Simulation summary

| Crystal | Space group | Case | Theory | Result | expt. |
|---|---|---|---|---|---|
| Tl2MnO4 | Fd-3m | - | r²SCAN+U | formation energy from the elements -1.16 eV per atom | - |
| Tl4(OCN)Cl3 | P4mm | - | HSE06 | computed minimum direct band gap 3.20 eV | - |
| KIr2SnSb | P4/nmm | - | r2SCAN | magnetic moment 0.00 Bohr magnetons per atom | - |
| MoMnP | P-62m | - | r2SCAN | formation energy from the elements -0.49 eV per atom | - |
| Rb2TiTeS2 | C2/m | - | HSEsol | computed energy band gap 1.69 eV | - |
| Cs2CoO3 | C2/m | - | r²SCAN+U | magnetic moment 0.00 Bohr magnetons per atom | - |
| Ac4Cu3IrO12 | C2/m | - | r2SCAN | density 9.76 g/cc; crystal binding energy relative to isolated atoms 5.61 eV per atom; electronic DOS g(EF) 0.188 per eV per atom | - |
| ThTi2H6 | R-3m | - | r2SCAN | volume 9.0 Å^3/atom | - |
| rubidium fluoroborate | I41/amd | - | r2SCAN | density 3.22 g/cc; signed distance to the hull of all other phases (positive above) -287 meV/atom; crystal binding energy relative to isolated atoms 4.96 eV per atom | - |
| sodium ethanedioate | Immm | - | PBE0 | formation energy from the elements -1.57 eV per atom | Na2C2O4 (P21/c): formation enthalpy = -1.7075 eV/atom (298 K) |
| calcium ferrate(IV) | R-3c | double counting: following, kelvin: 600 | PBEsol+DMFT at 600 K, paramagnetic | Eg (DMFT, paramagnetic) 0.0 eV; largest long-lived local moment along one axis in paramagnetic DMFT 3.7 Bohr magnetons; largest instantaneous local magnetic moment along one axis from DMFT 3.90 Bohr magnetons | - |
| Mn3Co2Rh4Ge3 | P-3m1 | - | r2SCAN | formation energy from the elements -0.47 eV per atom | - |
| GeNb2O7 | C2/c | - | PBEsol | volume 11.1 Å^3/atom | - |
| MgBeSiO4 | I-4 | - | DD-r²SCANH | energy by which the lowest direct gap exceeds the band gap with the DD-r2SCANH functional 0.41 eV | - |
| silver(III) fluoride | P6122 | - | r2SCAN | density 4.86 g/cc; signed distance to the hull of all other phases (positive above) 10 meV/atom | - |
| Ir2TaGa | P63/mmc | - | PBE | density 16.31 g/cc; signed distance to the hull of all other phases (positive above) 59 meV/atom; crystal binding energy relative to isolated atoms 6.86 eV per atom; electronic DOS g(EF) 0.56 per eV per atom | - |
| bismuth sesquioxide | P-421c | - | r²SCAN+rVV10 | magnetic moment 0.00 Bohr magnetons per atom | - |
| CuFeI4 | I-4 | - | r²SCAN+U | computed minimum direct band gap 0.95 eV | - |
| Li2GeTeO6 | R3 | - | PBE | computed energy band gap 3.07 eV | band gap = 4.65 eV (powder, diffuse reflectance) |
| Cs2TlScBr6 | Fm-3m | start: r²SCAN | G0W0 from r²SCAN | smallest direct quasiparticle gap from G0W0 on top of r2SCAN 5.37 eV; r2SCAN-based G0W0 direct–fundamental gap difference 0.00 eV | - |
| SrRu2As2 | I4/mmm | - | PBE | magnetic moment 0.00 Bohr magnetons per atom | - |
| Ba2CoMnO6 | Pmma | - | r²SCAN+U | volume 13.5 Å^3/atom | - |
| CsLi2Sb | Fm-3m | - | r2SCAN | magnetic moment 0.00 Bohr magnetons per atom | - |
| Rb3AlP2 | Ibam | - | HSE06 | computed minimum direct band gap 1.20 eV | - |